Calculated properties

AM05 gives trigonal AlIn5N6 in P3m1, No. 156 (remark: doubtful: the gap is so narrow that the bands may be crossed or inverted) a calculated VBM–CBM gap of 0.07 eV.
PBEsol gives Si2GeSn in Pmm2 (+3% uniaxial strain along [001], other dimensions held) a calculated VBM–CBM gap of 0.00 eV.
HSEsol predicts that tetragonal SnCSi6 in P-42m, No. 111 (-1.5% (001) biaxial strain) has a calculated VBM–CBM gap of 0.37 eV.
r²SCAN gives rhombohedral NiAgAsBr in R3m, No. 160 (6 GPa) a calculated VBM–CBM gap of 0.00 eV.
HSE06 predicts that tetragonal Tl2KAsO4 in I-42m, No. 121 has a calculated VBM–CBM gap of 1.36 eV.
HSE06 gives rhombohedral MoAsF in R3m, No. 160 a calculated VBM–CBM gap of 1.87 eV.
PBEsol0 predicts that orthorhombic ZrGeO4 in Cmmm, No. 65 has a calculated VBM–CBM gap of 3.75 eV.
PBE0@PBE predicts that tetragonal ordered Ge0.25Si0.75 in P-4m2, No. 115 has a calculated VBM–CBM gap of 1.47 eV.
HSE06 predicts that cubic AgKO in F-43m, No. 216 has a calculated VBM–CBM gap of 0.91 eV.
HSE06@PBE predicts that tetragonal Ta2O5 in I4/mmm, No. 139 (10 GPa) has a calculated VBM–CBM gap of 3.67 eV. As measured, Ta2O5 (phase not stated) at ambient pressure has a band gap of 3.9 eV.
PBE gives tetragonal ordered InP0.6As0.4 in I-4m2, No. 119 (remark: doubtful: the gap is so narrow that the bands may be crossed or inverted) a calculated VBM–CBM gap of 0.03 eV. As measured, InP0.6As0.4 (alloy, F-43m) has a band gap of 0.93 eV (film, 4 K, photoluminescence).
HSE06@PBE gives BN in Fmm2 a calculated VBM–CBM gap of 4.61 eV. When BN (phase not stated) is measured, the band gap is 6.0 eV.
PBEsol predicts that h-ScN in P63/mmc has a calculated VBM–CBM gap of 0.33 eV. Experimentally, ScN (Fm-3m) has a band gap of 0.9 eV.
HSE06@PBE predicts that hexagonal ordered Ge1.5Si1.5N4 in P-6, No. 174 (-2% (0001) biaxial strain) has a calculated VBM–CBM gap of 4.90 eV.
r2SCAN+D3(BJ) gives monoclinic Mo3VTe2S6 in Pm, No. 6 (+1.6% strain along the [100] axis, no transverse cell relaxation) a calculated VBM–CBM gap of 0.00 eV.
PBE0@PBE predicts that LaTaO4 in I-4m2 (on the lattice of YTaO4) has a calculated VBM–CBM gap of 4.95 eV.